Calculated properties

According to r²SCAN, Co2LiSi (Fm-3m) has a crystal density of 6.418 g/cm^3, a mean nearest-neighbour (NN) spacing of 2.342 Å, a lattice parameter along the a axis of 5.409 Å and an average of the 8 shortest interatomic distances from the Li site of 2.342 Å.
At the GGA-PBEsol level, hexagonal Nb2AlC (P63/mmc) (fixed Zr2AlC cell) shows a C33 of 140.3 GPa, a C44 of 79.47 GPa, a Poisson's ratio (Voigt–Reuss–Hill average) of 0.101, a polycrystalline longitudinal elastic wave velocity vl of 5.621 km/s, a polycrystalline transverse sound velocity of 3.745 km/s and a Debye temperature ΘD from the average sound velocity of 474.1 K. In experiments on unstrained Nb2AlC (211 MAX phase, P63/mmc), the transverse speed of sound is 4306 m/s and the Debye temperature is 577 K (from elastic constants). In experiments on unstrained Nb2AlC (P63/mmc), the Poisson's ratio is 0.21 and the longitudinal speed of sound is 7.125 km/s (polycrystal, ultrasonic speeds of sound).
According to WC, pyrite-type PbO2 (under biaxial strain of +0.5% in the (001) plane) has an average volume per atom of 14 Å³ per atom. Measurements on unstrained PbO2 (P42/mnm) find a volume of 13.88 Å³/atom (diffraction).
At the r2SCAN+rVV10 level, triclinic C14H14N4O4 (P-1) (under biaxial strain of +3% in the (001) plane) (remark: doubtful) shows an average electron effective mass of 2.92 m_e.
According to GGA-PBEsol, Fe14CoCd (Cmmm) (-1.2% biaxial strain in the (001) plane) has a magnetization M of 2.1 Bohr magnetons per atom.
According to GGA-PBEsol, VBSbO (P4/nmm) (on the lattice of VBAsO) has a magnetization M of 0.6 Bohr magnetons per atom.
According to TM, trigonal SrMnSeO6 (P312) has a directional harmonic mean hole mass ⟨1/mh*⟩⁻¹ of 2.780 m_e and a maximum atom-resolved spin moment of 2.662 Bohr magnetons.
At the r²SCAN level, trigonal Na2BePbP2 (P3m1) (under biaxial strain of -2% in the (0001) plane) shows a total energy per atom referenced to zero strain of 7.959 meV atom⁻¹ and an average in-plane normal stress (+ tensile, − compressive) of -2.989 GPa.